1. Ba1 Si4 Y1 [P6/mmm]: OFR2 calculated E_g 0.0 eV
2. Bi1 Cu3 Se4 [I-42m]: DFT-LDA calculated E_g 0.0 eV
3. Cu1 In3 Nd1 [I4mm]: HSE06 hybrid DFT calculated E_g 0.0 eV
4. beta-SnSe, pressure: 1 GPa: HISS calculated E_g 0.5 eV [measured: SnSe (Pnma) at ambient pressure: band gap 0.91 eV (300 K, optical absorption edge)]
5. Cd2NiC10N4O8H14Cl4 [P-1]: DSH (remark: doubtful: the run may have ended in a false, metastable or unconverged electronic or spin state) calculated E_g 6.2 eV
6. As1 Cs1 Na2 O4 [I-42m]: HSE06 hybrid DFT calculated E_g 5.2 eV
7. PdPtB [P2/m], +2.25% biaxial strain in the (001) plane, other dimensions held: HSE06 hybrid DFT calculated E_g 0.0 eV
8. Fe3 La1 O4 [Pm-3n]: DFT (PBEsol) calculated E_g 0.0 eV
9. C10H9BrClNO2 [P21], at 4 GPa: HSE06+D3 calculated E_g 4.7 eV
10. Cd2 K2 Pb1 Te4 [C2/m]: HSE06 hybrid DFT calculated E_g 1.8 eV
11. V6CuTeSe [P-6]: r2SCAN meta-GGA calculated E_g 0.0 eV
12. C1 Si1 Y3 [Pm-3m]: r2SCAN meta-GGA calculated E_g 0.0 eV